First-principles data

Compound & Space group & Case & Theory & Remark & Volume [Å³/atom] & lab value \\
\hline
NaBH8O7 & P-1 & -2% biaxial strain in the (001) plane & PBE+D3(BJ) & - & 8.2 & unstrained NaBH8O7 (P-1): volume 8.69 Å³/atom (diffraction) \\
SiGe3O8 & Immm & at 3 GPa & PET-OMat-S (machine-learned potential) & - & 9.2 & - \\
Ga$_2$Hg$_2$Mn & Fmmm & - & vdW-DF-C09 & not the ground state & 19.5 & - \\
Ga2NAs & Pmn21 & - & GGA-PBEsol & - & 16.2 & - \\
GeSi$_3$C$_3$Sn & P3m1 & -1.5% biaxial strain in the (0001) plane & GGA-PBEsol & - & 13.6 & - \\
Hf$_4$CN$_2$ & Cmme & at 5 GPa & PW91 & - & 13.5 & - \\
SnPbSSe & R3m & +1% biaxial strain in the (0001) plane & PET-MAD-S 1.6 (machine-learned potential) & - & 27.3 & - \\
MoZrSi & P$\bar{6}$2m & - & r²SCAN & - & 16.8 & - \\
Al$_2$MgO$_4$ & Imma & - & SevenNet-0+D3(BJ) (machine-learned potential) & - & 9.4 & Al2MgO4 (Fd-3m): volume 9.45 Å³/atom (diffraction) \\
TaPb$_2$LaO$_6$ & C2/m & +1.5% biaxial strain in the (001) plane & GGA-PBEsol & - & 15.4 & - \\
Hg5Se4Te & I-4m2 & +1.5% uniaxial strain along [100] & GGA-PBEsol & - & 30.2 & - \\
Au3Cu & Pm-3m & +1.5% biaxial strain in the (001) plane & GGA-PBE & - & 16.7 & unstrained Au3Cu (Pm-3m): volume 17.07 Å³/atom (diffraction) \\
GaCrF$_5$ & Immm & - & MACE-MPA-0 (machine-learned potential) & - & 13.6 & - \\
InAgTi$_2$ & P4mm & - & LDA & - & 17.0 & - \\
4H-Ge & - & started as P63/mmc & PET-MAD-S 1.6 (machine-learned potential) & - & 23.0 & Ge (Fd-3m): volume 22.63 Å³/atom (298 K, diffraction) \\
1T-HfSe2 & P-3m1 & +1.5% biaxial strain in the (0001) plane & LDA & - & 23.9 & - \\